We ran PET-OMat-S (machine-learned potential) on Pt3NiSiGe3 in Pm and found that its formation enthalpy is -0.46 eV atom⁻¹.

We ran PBE+U on Rb4NiV2O6 in C2/m and found that its lattice parameter a is 9.852 angstrom, its unit-cell parameter b is 6.498 angstrom, its lattice constant c is 8.293 angstrom and its angle between the a and c axes of the conventional cell is 91.90 °.

We ran GFN1-xTB (tight binding) on CoNiSi$_4$ in P4/mmm (+2% biaxial strain parallel to (001), zero out-of-plane strain) and found that its minimum optical phonon frequency ω$_{min}$ at the Γ point (imaginary modes negative) is -61.63 cm⁻¹.

We ran PET-MAD-S 1.6 (machine-learned potential) on In$_2$GaBN$_4$ in P3m1 and found that its formation enthalpy is -0.08 eV atom⁻¹.

When ZrMoS$_5$ in I4mm is calculated with PET-MAD-S 1.6 (machine-learned potential), the minimum optical phonon frequency ω$_{min}$ at the Γ point (imaginary modes negative) is -61.93 cm⁻¹.

We ran DFT-PBEsol on ordered Cd$_{0.5}$Hg$_{0.5}$S in P3m1 (+2% uniaxial deformation along [11-20], cell otherwise fixed) and found that its strain energy is 2.336 meV/atom and its uniaxial tensile stress (negative in compression) is 1.663 GPa.

When ScTlS$_2$ in P6$_3$/mmc (+1.2% biaxial strain parallel to (10-10)) is calculated with TPSS, the reciprocal of the direction-averaged inverse hole effective mass is 0.346 m0, the strain energy is 1.936 meV/atom and the avg. in-plane stress (+ = tension) is 1.292 GPa.

When ordered Cd$_{0.2}$Zn$_{0.8}$S in I-4m2 is calculated with DFT (LDA), the mean atomic volume is 19.7 Å3/atom.

When ordered Ga$_{0.5}$Al$_{0.5}$As in P3m1 (+2% biaxial strain parallel to (0001), zero out-of-plane strain) is calculated with DFT-PBEsol, the mean NN distance is 2.490 angstrom, the minimum first-shell coordination distance d$_{min}$ of Ga is 2.491 angstrom and the maximum first-shell bond length around gallium is 2.502 angstrom.

When a sheet of InGaSe2 (-0.75% biaxial strain in its plane) is calculated with rev-vdW-DF2 (remark: doubtful), the VBM depth below vacuum is 6.22 eV.

We ran DFT (r2SCAN) on a sheet of InGaSSe (remark: doubtful) and found that its VBM depth below vacuum is 6.16 eV.

When KAgAl$_2$F$_8$ in Cmmm is calculated with DFT-PBEsol, the formation enthalpy is -2.99 eV atom⁻¹.

When Ti$_2$Ni$_2$GeSi in P2$_1$/m (-0.5% biaxial strain parallel to (010)) is calculated with DFT-PBEsol, the strain energy is 0.626 meV/atom and the avg. in-plane stress (+ = tension) is -1.446 GPa.

We ran DFT-PBEsol on Zr$_2$FeBiTe$_2$ in P-4m2 (+1.5% biaxial strain parallel to (001)) and found that its computed E$_g$ is 0.00 eV.

We ran DFT-PBE on Ba$_2$ZrTiO$_6$ in Pmm2 (-0.5% biaxial strain parallel to (010)) and found that its lattice parameter a is 4.118 angstrom, its unit-cell parameter b is 8.205 angstrom, its lattice constant c is 4.194 angstrom, its volumetric mass density is 5.973 g/cm^3, its mean NN distance is 2.150 angstrom and its minimum first-shell coordination distance d$_{min}$ of Ti is 1.823 angstrom.

We ran mBJ on PbZnSSe in R3m and found that its reciprocal of the direction-averaged inverse hole effective mass is 0.338 m0.

We ran PET-OMat-S (machine-learned potential) on chalcopyrite ZnSnP$_2$ and found that its formation enthalpy is -0.21 eV atom⁻¹. Experimentally, it has a formation enthalpy of -86.6 kJ/mol.

When BaPbZr2O6 in I4mm (-0.8% biaxial strain in the (001) plane) is calculated with DFT-PBEsol (remark: doubtful), the effective mass of electrons is 0.43 m0.

We ran DFT (r2SCAN) on CaCo$_2$O$_4$ in Pmmn and found that its formation enthalpy is -1.95 eV atom⁻¹.

We ran HSE06@PBE on LiAuS in Fddd (+3% biaxial strain parallel to (100)) and found that its computed smallest direct gap is 2.113 eV.

We ran DFT-PBE on Mn$_2$As in P-62m and found that its electronic density of states near the Fermi level (within about 0.2 eV) is 0.893 states/eV per atom, its spin polarization around the Fermi energy is -68.82 % and its maximum atom-resolved spin moment is 3.002 Bohr magnetons. Experimentally, Mn2As (tetragonal, P4/nmm) has an ordered moment of 3.7 μB (powder, for Mn, Mn(I) site, neutron diffraction).

We ran MACE-MPA-0 (machine-learned potential) on TiNbO$_4$ in P-4m2 and found that its mean atomic volume is 10.8 Å3/atom.

When MgCdZnO$_3$ in Cm (+1.5% biaxial strain parallel to (001)) is calculated with DFT-PBE, the lattice parameter a is 12.45 angstrom, the unit-cell parameter b is 3.443 angstrom, the lattice constant c is 8.037 angstrom, the volumetric mass density is 4.974 g/cm^3, the mean NN distance is 2.038 angstrom and the minimum first-shell coordination distance d$_{min}$ of Zn is 1.991 angstrom.

When RuNiGe$_2$ in P2$_1$ (+3% biaxial strain parallel to (010), zero out-of-plane strain) is calculated with DFT-PBE (remark: doubtful), the electronic density of states near the Fermi level (within about 0.2 eV) is 0.236 states/eV per atom.

We ran DFT-PBE on ZnZr$_2$NiIn in Cmmm (in the LiZr$_2$NiIn lattice) and found that its mean NN distance is 2.632 angstrom and its ⟨d⟩ from the Zn site to its 9 NNs is 2.840 angstrom.

We ran PET-MAD-S 1.6 (machine-learned potential) on IrPtSi2 in P21/m (+1.5% biaxial strain in the (010) plane) and found that its mean atomic volume is 15.0 Å3/atom.

When SiSn in P3m1 is calculated with GLLB-SC, the computed E$_g$ is 0.73 eV.

When LuInSi$_2$O$_7$ in C2 is calculated with HSEsol, the computed E$_g$ is 5.04 eV.

We ran DFT-PBEsol on PdPtCo$_2$O$_4$ in C2/m (-3% biaxial strain parallel to (100)) and found that its lattice parameter a is 12.09 angstrom, its unit-cell parameter b is 2.728 angstrom, its lattice constant c is 4.718 angstrom, its volumetric mass density is 10.41 g/cm^3, its mean NN distance is 1.897 angstrom and its minimum first-shell coordination distance d$_{min}$ of Co is 1.861 angstrom.

When Sr$_2$CoTeO$_6$ in I4/m is calculated with DFT (r2SCAN), the maximum atom-resolved spin moment is 2.514 Bohr magnetons. In experiments on Sr2CoTeO6 (P21/c), the ordered moment is 2.15 μB (for Co, 2.9 K, neutron powder diffraction).

We ran DFT-PBEsol on rock-salt LaP in Fm-3m (+3% biaxial strain in the (001) plane, other dimensions held) (remark: doubtful) and found that its electronic density of states near the Fermi level (within about 0.2 eV) is 0.097 states/eV per atom.

We ran PBEsol+SOC on Cu in Fm-3m and found that its electronic density of states near the Fermi level (within about 0.2 eV) is 0.305 states/eV per atom and its mean Fermi velocity ⟨v$_F$⟩ is 10.82 10⁵ m/s.